Simulation summary

pyrite PdSe₂ by LDA+SOC -> atomic volume 19 Å^3/atom; vs measured: PdSe2 (Pbca): volume = 21.20 Å³/atom (diffraction)
Li2TaBiO6 (space group R3), +1.5% shear strain between [0001] and [11-20] by revTPSS -> calculated direct gap E_g,dir 2.002 eV